First-principles data

CuAu-I ordered InGaAs<sub>2</sub>, (001) plane strained biaxially by -1.5% / r2SCAN / energy relative to the unstrained cell 3.647 meV/atom / mean in-plane stress, positive in tension -1.508 GPa
BaSrHfSnO<sub>6</sub> in Pmmm, orthorhombic / PBE / lowest optical phonon at the zone centre (negative if imaginary) -67.84 cm⁻¹ / mean electronic relative permittivity 4.404 / long-wavelength refractive index (mean over directions) 2.099
ordered Al0.125In0.125Ga0.75Sb0.75As0.25 in Imm2 / r2SCAN / volume 28.2 Å³ per atom
Ge3Si3N8 in Cc, +3% biaxial strain in the (001) plane, other dimensions held / PBEsol / mean electron mass 0.34 electron masses
stannous selenide (SnSe), nanosheet / LDA / energy of formation -0.26 eV per atom
LiSbF<sub>2</sub>Br<sub>2</sub> in Pmn2<sub>1</sub>, orthorhombic / LDA / mean electron mass 1.05 electron masses
Ba3TaTi2O9 in P4/mmm, +2% uniaxial strain along [110] / MACE-MPA-0 (machine-learned potential) / energy relative to the unstrained cell 3.974 meV/atom / uniaxial stress, positive in tension 4.653 GPa
Ge3Cl8 in P21/c / rev-vdW-DF2 / energy of formation -0.87 eV per atom
PtPdSi2 in Pmn21, -3% biaxial strain in the (001) plane / LDA / lattice constant a 3.421 Å / lattice constant b 5.376 Å / lattice constant c 6.148 Å / density 10.51 g/cm³ / mean distance to the nearest neighbour 2.397 Å / shortest distance from Pd to its first shell of neighbours 2.393 Å
LaInPb in I4<sub>1</sub>md, tetragonal / LDA / density of states within about 0.2 eV of the Fermi level 0.632 states/eV per atom
Hf<sub>2</sub>AgIn in P4mm, tetragonal / LDA / energy of formation -0.16 eV per atom
ScGaAl<sub>2</sub>N<sub>4</sub> in P3m1, trigonal, (0001) plane strained biaxially by -0.5% / PBEsol / mean electron mass 0.98 electron masses
RbLiTa2O6 in Pmm2 / PBE / energy of formation -2.62 eV per atom
Mn2Fe2N in Cmmm / PET-OMat-S (machine-learned potential) / volume 10.3 Å³ per atom
CSi5 in P3m1 / PET-OMAD-S (machine-learned potential) / volume 16.5 Å³ per atom
Ga<sub>2</sub>GeSiO<sub>7</sub> in Cm, monoclinic / PBE / bulk modulus 133 GPa
H<sub>2</sub>InFeO<sub>4</sub> in Pm, monoclinic / PBE+U / largest spin moment on one atom 4.177 μB
gadolinium monoarsenide (GdAs) in Fm-3m, cubic / r²SCAN+D3(BJ) / energy of formation -1.77 eV per atom [experiment: formation enthalpy -74.4 kcal/mol (NaCl structure)]
Ga<sub>4</sub>TeSe<sub>2</sub>S in Cm, monoclinic / PBEsol / computed smallest direct gap 0.801 eV
WZ indium monophosphide / GW (G0W0 from PBEsol) / computed smallest direct gap 1.208 eV [experiment: InP (P63mc): band gap 1.42 eV (nanostructure, 300 K, photoluminescence)]
indium(II) telluride (InTe), nanosheet / PBEsol / computed smallest direct gap 1.418 eV
ScHO2 in Cmc21, at 6 GPa / r²SCAN+rVV10 (remark: doubtful) / hole mass (harmonic mean over directions) 1.015 m_e
SnSb2S2Te2 in I-4m2 / r2SCAN / density of states within about 0.2 eV of the Fermi level 0.330 states/eV per atom
PbSe, sheet, -1.2% biaxial strain in its plane / PBE / mean electron mass 0.12 electron masses